First-principles data

Calculations on GdRu5Si3 (P4/nmm, no. 129) with r2SCAN meta-GGA yield a volume of 15.2 Å³ per atom.
Calculations on Ru2VGa (P4/mmm) with r2SCAN meta-GGA yield a volume of 13.4 Å³ per atom.
With r2SCAN meta-GGA, we obtain for PuVH9 (P-6m2, no. 187) a volume of 6.8 Å³ per atom.
Calculations on Cs2MgSnS4 (C2, no. 5) with r2SCAN+rVV10 yield a volume of 32.7 Å³ per atom.
Calculations on Ba3SbBr3 (Pm-3m) with r2SCAN+rVV10 yield a volume of 43.8 Å³ per atom.
With HSEsol, we obtain for NaMgGaP2 (P3m1, no. 156) a volume of 20.4 Å³ per atom.
With r2SCAN meta-GGA, we obtain for RaPd2 (Fd-3m, no. 227) a volume of 22.6 Å³ per atom.
Calculations on manganese trichloride (Fddd, no. 70) with DFT (PBE) yield a volume of 26.0 Å³ per atom.
Calculations on As2SeS2 (C2) with rev-vdW-DF2 yield a volume of 24.1 Å³ per atom.
Calculations on Gd2CuAuGe2 (Cm, no. 8) with r2SCAN meta-GGA yield a volume of 20.5 Å³ per atom.
Experiment gives LuOBr (P4/nmm) a volume of 19.73 Å³/atom (293 K, diffraction). With r2SCAN+rVV10, we obtain for lutetium oxybromide (R-3m, no. 166) a volume of 19.6 Å³ per atom.
Experimentally, TiSi2 (Fddd) has a volume of 14.14 Å³/atom (diffraction). Calculations on titanium disilicide (I41/amd, no. 141) with DFT (PBE) yield a volume of 14.3 Å³ per atom.
With r2SCAN+rVV10, we obtain for LuMg2AlTe5 (P-3m1, no. 164) a volume of 29.8 Å³ per atom.
With r2SCAN+rVV10, we obtain for Li2HgSe2 (P3m1, no. 156) a volume of 21.0 Å³ per atom.
Measurements on PrB6 (Pm-3m) find a volume of 10.00 Å³/atom (diffraction). With DFT (PBE), we obtain for praseodymium hexaboride (Pm-3m, no. 221) a volume of 10.2 Å³ per atom.
Calculations on RbMnFeS3 (C2/c) with r2SCAN+rVV10 yield a volume of 23.9 Å³ per atom.